Q: What does DFT-HSE06 give for CaAg2Cd9 (I4_1/amd)?
A: The computed band gap is 0.0 eV.

Task: estimate the DFT-HSE06 result for CuGePSe (R3m).
Answer: computed band gap 0.0 eV

Task: estimate the vdW-DF-cx result for monoclinic NbTe2 (C2/m).
Answer: computed band gap 0.0 eV
Measurements on it find a band gap of 0 eV (a metal, no gap).

Q: What does DFT-HSE06 give for InSiSe3 (P-31m)?
A: The computed band gap is 1.5 eV.